First-principles data

Calculations on TaNbC2 in P-6m2 with PET-MAD-S 1.6 (machine-learned potential) (remark: without LO-TO splitting) yield a highest phonon wavenumber at q = 0 (without LO–TO splitting) of 594 1/cm.
With MACE-MPA-0 (machine-learned potential), we obtain for VTi<sub>3</sub>O<sub>8</sub> in Cm (remark: without LO-TO splitting) a highest phonon wavenumber at q = 0 (without LO–TO splitting) of 725 1/cm.
With PET-OMat-S (machine-learned potential), we obtain for MgHgBa<sub>2</sub>O<sub>4</sub> in P4/mmm (remark: without LO-TO splitting) a highest phonon wavenumber at q = 0 (without LO–TO splitting) of 607 1/cm.
With SevenNet-0 (machine-learned potential), we obtain for W<sub>3</sub>ZrC<sub>2</sub> in P6<sub>3</sub>/mmc (remark: without LO-TO splitting) a highest phonon wavenumber at q = 0 (without LO–TO splitting) of 534 1/cm.
Measurements on unstrained TiBaO3 (R3m) find a highest zone-centre phonon of 522 cm⁻¹ (single crystal, Raman scattering). With DFT (PBEsol), we obtain for rhombohedral TiBaO<sub>3</sub> (+1.5% biaxial strain in the (0001) plane) (remark: without LO-TO splitting) a highest phonon wavenumber at q = 0 (without LO–TO splitting) of 511 1/cm.
With PET-MAD-S 1.6 (machine-learned potential), we obtain for Al<sub>4</sub>PAs<sub>3</sub> in P-4m2 (remark: without LO-TO splitting) a highest phonon wavenumber at q = 0 (without LO–TO splitting) of 437 1/cm.
Calculations on ZrHf in P-6m2 with DFT (r2SCAN) (remark: without LO-TO splitting) yield a highest phonon wavenumber at q = 0 (without LO–TO splitting) of 121 1/cm.
Experiment gives TiPbO3 (tetragonal perovskite, P4mm) at ambient pressure a highest zone-centre phonon of 626.8 cm⁻¹ (ceramic, 300 K, unpolarised Raman). With CHGNet 0.3.0 (machine-learned potential), we obtain for cubic TiPbO<sub>3</sub> (at 7.5 GPa) (remark: without LO-TO splitting) a highest phonon wavenumber at q = 0 (without LO–TO splitting) of 479 1/cm.
With SevenNet-0 (machine-learned potential), we obtain for a two-dimensional (2D) nanosheet of WS<sub>2</sub> (-1% biaxial strain in its plane) (remark: without LO-TO splitting) a highest phonon wavenumber at q = 0 (without LO–TO splitting) of 410 1/cm.
Calculations on C15 TaV2 in Fd-3m (+2% uniaxial strain along [001]) with AM05 (remark: without LO-TO splitting) yield a highest phonon wavenumber at q = 0 (without LO–TO splitting) of 373 1/cm.
Calculations on a two-dimensional (2D) nanosheet of SnSb<sub>2</sub>Te<sub>4</sub> with DFT (PBE) (remark: without LO-TO splitting) yield a highest phonon wavenumber at q = 0 (without LO–TO splitting) of 162 1/cm.
With MACE-MPA-0 (machine-learned potential), we obtain for a two-dimensional (2D) nanosheet of MoWSe<sub>4</sub> (+1% biaxial strain in its plane) (remark: without LO-TO splitting) a highest phonon wavenumber at q = 0 (without LO–TO splitting) of 314 1/cm.
Calculations on PdP<sub>2</sub> in C2/c with DFT (r2SCAN) (remark: without LO-TO splitting) yield a highest phonon wavenumber at q = 0 (without LO–TO splitting) of 462 1/cm.
With DFT (PBEsol), we obtain for Lu<sub>2</sub>O<sub>2</sub>S in P-3m1 (remark: without LO-TO splitting) a highest phonon wavenumber at q = 0 (without LO–TO splitting) of 479 1/cm.
With DFT (PBEsol), we obtain for hexagonal InGaO<sub>3</sub> (remark: without LO-TO splitting) a highest phonon wavenumber at q = 0 (without LO–TO splitting) of 648 1/cm.
With PET-OMat-S (machine-learned potential), we obtain for Ag3Cu3GaSb in R3m (remark: without LO-TO splitting) a highest phonon wavenumber at q = 0 (without LO–TO splitting) of 179 1/cm.